DFT results

Q: What does PBE give for a sheet of InSe (+1.6% uniaxial strain in its plane, at right angles to a shortest lattice vector, other dimensions held)?
A: The energy relative to the unstrained structure is 1.388 meV/atom and the 2D uniaxial stress σ (positive in tension) is 0.763 N/m.

Q: What does HSE06@PBE give for monoclinic AlGaO$_3$ (Cm, No. 8) (+3% strain along [001], no Poisson relaxation)?
A: The calculated energy band gap is 4.66 eV.
Experiment gives AlGaO3 (alloy, R-3c) a band gap of 6.45 eV (film, XPS energy-loss onset).